Within r²SCAN, LaRa$_2$SbO$_6$ in R$\bar{3}$, #148 (+1.5% uniaxial deformation along [11$\bar{2}$0]) is found to have a uniaxial stress σ (positive in tension) of 2.195 GPa.

WMoTi4C4 in Pm ((001) plane strained biaxially by +1.5%, remaining dimensions unchanged) was studied in optB86b-vdW, where its electronic density of states near the Fermi level (within about 0.2 eV) equals 0.414 states/eV per atom.

Within r2SCAN+SOC, WNb$_2$C$_2$ in R3m, #160 is found to have an electronic density of states near the Fermi level (within about 0.2 eV) of 0.494 states/eV per atom, an orientationally averaged unscreened plasma frequency of 5.905 eV, an ω$_p$ (basal plane) of 5.502 eV, a Drude plasma energy ħω_p along the c axis of 6.639 eV, a direction-averaged resistivity scaling figure of merit (ρ$_{0λ}$) of 8.568 10⁻¹⁶ Ω m² and a product of resistivity and electron mean free path in the ab plane of 9.488 10⁻¹⁶ Ω m².

AuYSTe in R$\bar{3}$m, #166 was studied in r2SCAN+D3(BJ), where its volume equals 26.4 Å3/atom.

orthorhombic platinum monosilicide in Pnma, #62 was studied in r²SCAN, where its volume equals 15.1 Å3/atom. Measurements on PtSi (Pnma) find a volume of 14.95 Å³/atom (diffraction).

Within HISS, Ag$_5$Hf in P4/mmm, #123 is found to have a lowest zone-center optical phonon frequency (negative if imaginary) of 50.89 cm-1.

Within GGA-PBEsol, AlCsSe$_2$ in Ama2, #40 is found to have a lowest zone-center optical phonon frequency (negative if imaginary) of 21.17 cm-1, a relative permittivity ε$_r$ (electronic contribution, averaged over directions) of 3.724 and a direction-averaged n(0) of 1.930.

IrRu$_4$MoNb$_2$ in P4/mmm, #123 was studied in HSE, where its heat of formation equals -0.19 eV atom⁻¹.